Computed values

Compound; Functional; Remark; Result; observed
F-43m InP(110) on Fm-3m HfO₂(110); r²SCAN+rVV10 with HSE06 band edges; -; "valence offset (film less substrate) 2.60 eV; conduction offset (film less substrate) -1.45 eV"; -
orthorhombic TiBaO₃; DFT (r2SCAN); -; energy of formation -3.42 eV/atom; TiBaO3 (P4mm): formation enthalpy -1660 kJ/mol (298 K, Barin's thermochemical tables)
CaHfO₃/YₓBi₁₋ₓScO₃ (x = 0.5) interface, strained to Y₀.₅Bi₀.₅ScO₃ (001); a dielectric-dependent hybrid + SOC; this method failed a lab check: barrier for electrons; electron barrier from the first layer into the second -1.13 eV; -
Mo0.75W0.25S2 on MgAl2S4; r²SCAN+rVV10 with HSE06 band edges; -; electron barrier from the lower sheet into the upper -1.13 eV; -